First-principles data

1. Al2PtRh (#12): PBEsol atomic volume 14.2 Å³/atom
2. ScHfMo2Ga2 (Amm2), +3% uniaxial strain along [010]: PBE (remark: doubtful: the average over energy may be far from the value at the Fermi level itself, and can even change the other way) DOS within ~0.4 eV of E_F 0.714 states/eV per atom
3. C2GePb3 (#4): PET-MAD-S 1.6 (machine-learned potential) heat of formation 1.11 eV/atom
4. Ir3Si (#221): PBE atomic volume 14.1 Å³/atom
5. InGaAlAs3 (Cm): r2SCAN heat of formation -0.48 eV/atom
6. B4ScV (#47): PBE atomic volume 8.8 Å³/atom
7. α-cristobalite silica: PET-MAD-S 1.6 (machine-learned potential) atomic volume 14.4 Å³/atom [lab value: volume = 14.11 Å³/atom (10 K, diffraction)]
8. ordered Mg0.25Cd0.25Zn0.5O (#156): PBE lattice constant a 3.362 Å, c-axis length 10.97 Å, theoretical density 5.125 g/cm3, average distance from each atom to its closest neighbor 2.017 Å
9. 2H-gallium arsenide, +2% biaxial strain in the (10-10) plane: MACE-MPA-0 (machine-learned potential) min. optical phonon freq. at Γ (imag. as negative) 59.31 cm-1
10. O6SnSr2Ti (#38): PBEsol atomic volume 12.7 Å³/atom
11. InB3N4 (Pmm2): WC DOS within ~0.2 eV of E_F 0.119 states/eV per atom
12. TaTiW2 (#123): PBEsol DOS within ~0.2 eV of E_F 1.193 states/eV per atom, mean carrier speed at the Fermi energy 4.913 10⁵ m/s, shear modulus (VRH average) 67.25 GPa, E_Hill 184.1 GPa, stiffness matrix element C11 327.0 GPa, stiffness matrix element C12 180.9 GPa
13. ordered Sn0.625Ge0.125Si0.25 (#8): SevenNet-l3i5 (machine-learned potential) atomic volume 29.9 Å³/atom
14. NbS5Ta (#1): r2SCAN theoretical density 4.445 g/cm3, average distance from each atom to its closest neighbor 2.388 Å, lattice constant a 8.542 Å, unit cell dimension b 8.586 Å, c-axis length 8.796 Å, mean distance between the S site and its first-shell neighbors 2.486 Å
15. rock-salt titanium nitride: r2SCAN DOS within ~0.2 eV of E_F 0.409 states/eV per atom, mean carrier speed at the Fermi energy 7.301 10⁵ m/s
16. O6Sc2SrZr (#121): SevenNet-l3i5 (machine-learned potential) heat of formation -3.18 eV/atom
17. wurtzite indium arsenide (#186): HSE06 calculated E_gap 0.21 eV [lab value: InAs (wurtzite, P63mc): band gap = 0.48 eV (nanostructure, 10 K, polarized photocurrent spectroscopy)]
18. δ-WN (P-6m2), +3% biaxial strain in the (0001) plane: PET-MAD-S 1.6 (machine-learned potential) atomic volume 10.5 Å³/atom [lab value: unstrained WN (P-6m2): volume = 10.23 Å³/atom (diffraction)]
19. lithium chloride (#139): GW (G0W0@PBE) calculated direct band gap 8.594 eV [lab value: LiCl (Fm-3m): band gap = 9.5 eV (approximate, exciton absorption not clearly separated, optical absorption)]
20. cadmium fluoride (#152): PET-MAD-S 1.6 (machine-learned potential) heat of formation -2.34 eV/atom [lab value: CdF2 (Fm-3m): formation enthalpy = -700 kJ/mol (298 K, thermochemical tables)]
21. tungsten(VI) oxide (#63), +4.5% shear strain between [001] and [100]: r2SCAN (remark: without LO-TO splitting) highest optical phonon frequency at Γ 1008 cm-1
22. lutetium tantalate (#115): PBEsol atomic volume 11.0 Å³/atom [lab value: LuTaO4 (P2/c): volume = 11.92 Å³/atom (diffraction)]
23. titanium diselenide, two-dimensional crystal: PET-OMAD-S (machine-learned potential) mean 2D Young's modulus 53.59 N/m
24. BaSrCl4 (P4/mmm): PET-MAD-S 1.6 (machine-learned potential) K_0 35 GPa
25. LaMg2O6Sb (#148): PBEsol (remark: doubtful) c-axis length 14.38 Å
26. dysprosium oxytelluride (#139), -0.75% biaxial strain in the (001) plane: PBE net magnetization 1.98 Bohr magnetons per atom
27. C3Ge3Si4 (#44): GFN1-xTB (tight binding) (remark: without LO-TO splitting) highest optical phonon frequency at Γ 628 cm-1
28. indium monoselenide, two-dimensional crystal: PW91+SOC CBM depth below vacuum 3.65 eV
29. Mn3O12Pt4Sr (#204): r2SCAN net magnetization 0.25 Bohr magnetons per atom
30. PbSrTi2O6 (P4mm), on the lattice of BaSrTi2O6: PBE+U calculated direct band gap 2.844 eV
31. Cd3MgO7Zn3 (#8): PBE0@PBE calculated direct band gap 2.433 eV
32. BaH3In (#221): PBEsol theoretical density 5.546 g/cm3, average distance from each atom to its closest neighbor 2.297 Å, lattice constant a 4.243 Å, ⟨d_NN⟩ (In site, 6-fold coordination) 2.122 Å